First-principles data

According to GGA-PBEsol, Ti₃VO₈ (C2/m, No. 12) (-1.5% isotropic strain within the (100) plane) (remark: doubtful) has a density of states within about 0.4 eV of the Fermi level of 0.285 states/eV per atom and a spin polarisation near the Fermi level of 80.04 %.
At the GFN1-xTB (tight binding) level, ordered PbS₀.₂₅Se₀.₇₅ (I4/mmm, No. 139) (remark: doubtful: the cells may differ in a second way, such as a distortion that only some of them made, so their differences needn't come from the stated change) shows an energy relative to the Pmm2 order of 4.310 meV/atom.
According to RPBE, layered LiCoO2 (R-3m) has a volume of 8.5 Å³ per atom. Measurements on it find a volume of 8.06 Å³/atom (diffraction).
According to MACE-MPA-0 (machine-learned potential), ordered Hf₀.₃₇₅Zr₀.₆₂₅N (P6̄m2, No. 187) (P6̄m2 chemical order, 12% hetero-pairs) has a volume of 12.0 Å³ per atom.
According to GGA-PBEsol, ordered CsCl₀.₅Br₀.₅ (R3̄m, No. 166) has a density of 3.616 g/cm³, a mean distance to the nearest neighbour of 3.497 Å, a lattice constant a of 4.979 Å, a lattice constant c of 24.46 Å and a mean distance from the Cs site to its 6 nearest neighbours of 3.525 Å.
At the RPBE level, cubic perovskite STO (at the lattice parameters of BaTiO₃) shows a calculated smallest direct gap of 2.120 eV. As measured, unstrained SrTiO3 (cubic perovskite, Pm-3m) has a smallest direct gap of 3.75 eV (Γ-Γ).
According to CHGNet 0.3.0 (machine-learned potential), hexagonal close-packed ruthenium metal (+1% isotropic strain within the (0001) plane) (remark: without LO-TO splitting) has a highest zone-center phonon of 127 cm⁻¹.
At the rev-vdW-DF2 level, Ti₃W₂VN₆ (Amm2, No. 38) shows a calculated band gap of 0.00 eV.
According to TPSS, Ti₃Pt₂CuAl₆ (Imm2, No. 44) has a calculated band gap of 0.00 eV.
According to GFN1-xTB (tight binding), germanium carbide (P6₃/mmc, No. 194) (under 1.5 GPa) has a volume of 17.4 Å³ per atom.
At the PW91 level, cubic perovskite lead hafnate (initial space group: Pm-3m) shows a calculated band gap of 2.48 eV. Experimentally, PbHfO3 (perovskite, Pbam) has a band gap of 3.4 eV (optical measurement).
According to LDA, RuPt (R3̄m, No. 166) has a lowest optical phonon at the zone centre (negative if imaginary) of 123.1 cm⁻¹.
According to r²SCAN, Sc₂HfO₅ (Cmc2₁, No. 36) (remark: doubtful: it includes the strain energy of another functional's geometry) has a formation energy of -3.89 eV per atom.
According to GGA-PBEsol, A-type scandia has an electron effective mass of 0.91 electron masses.
According to PBE+U, Ca₂CoVO₆ (Cm, No. 8) has a largest spin moment on one atom of 0.000 μB.
According to GGA-PBEsol, lanthanum monosulfide (Fm3̄m, No. 225) (at the lattice parameters of LaSe) has a mean distance to the nearest neighbour of 3.009 Å and a mean distance from the S site to its 6 nearest neighbours of 3.009 Å.